Compound	Symmetry	System	Theory	Remark	Result	lab value
NbOCl3	P42/mnm	at 3 GPa	DFT (LDA)	-	volume 19 Å³ per atom	NbOCl3 (P42/mnm) at ambient pressure: volume = 23.40 Å³/atom (diffraction)
In2Ga3P5	R3m	-1.5% biaxial strain in the (0001) plane	GFN1-xTB (tight binding)	-	energy relative to the unstrained cell 4.796 meV/atom; mean in-plane stress, positive in tension -2.210 GPa	-
HgP4Pb3V	P-43m	under 4 GPa	DFT-PBE	doubtful	density of states within about 0.2 eV of the Fermi level 0.472 states/eV per atom	-
WN	P63/mmc	-	MACE-MPA-0 (machine-learned potential)	-	bulk modulus 514 GPa	WN (P-6m2): bulk modulus = 342 GPa (powder, hydrostatic volume compression)
HgZnBr4	-	sheet	HSE06@PBE	-	computed band gap 3.2 eV	-
AlAsO4	I-4	+1.6% biaxial strain in the (001) plane	DFT-PBE	-	energy relative to the unstrained cell 0.875 meV/atom; mean in-plane stress, positive in tension 0.521 GPa	-
Cu2Ru4Ta3Ti3	P-3m1	(0001) plane strained biaxially by +2.4%, remaining dimensions unchanged	r2SCAN+rVV10	doubtful: the average over energy may be far from the value at the Fermi level itself, and can even change the other way	density of states within about 0.4 eV of the Fermi level 0.550 states/eV per atom	-
AlGa3O6	R3	uniaxial strain ∥ [0001]: +0.75%	HSE06@PBE	-	computed smallest direct gap 5.168 eV	Al0.5Ga1.5O3 (alloy, monoclinic beta, C2/m): band gap = 5.15 eV (film, XPS energy loss onset)
TiGe3O8	Immm	-	DFT-PBE	-	volume 10 Å³ per atom	-
BiO6ScSr2	P4/mmm	-	DFT-PBE	-	formation energy -2.3 eV per atom	-
CNdRh3	Pm-3m	(001) plane strained biaxially by +0.75%	DFT-PBEsol	doubtful	density of states within about 0.2 eV of the Fermi level 0.167 states/eV per atom	-
ReZn	Pm-3m	at the lattice parameters of MnZn	DFT-PBEsol	-	density of states within about 0.2 eV of the Fermi level 0.705 states/eV per atom; mean Fermi velocity 6.420 10⁵ m/s; elastic constant C11 365.4 GPa; elastic constant C12 325.4 GPa; elastic constant C44 242.4 GPa	-
MgZn3O4	P3m1	-0.8% uniaxial strain along [1-100]	PET-OMAD-S+D3(BJ) (machine-learned potential)	-	volume 12 Å³ per atom	-
PdPtW	Imm2	-	optB88-vdW	-	density of states within about 0.2 eV of the Fermi level 0.567 states/eV per atom; mean Fermi velocity 5.076 10⁵ m/s	-
HfO5W	Pm	(100) plane strained biaxially by +3%	DFT-PBEsol	-	lattice constant a 3.841 Å; lattice constant b 3.909 Å; lattice constant c 6.758 Å; density 7.410 g/cm³; mean distance to the nearest neighbour 1.916 Å; shortest distance from W to its first shell of neighbours 1.790 Å	-
alpha-GeSe	Pnma	-	MACE-MPA-0 (machine-learned potential)	doubtful: it includes the strain energy of another functional's geometry	energy relative to the rocksalt structure -14.37 meV/atom	-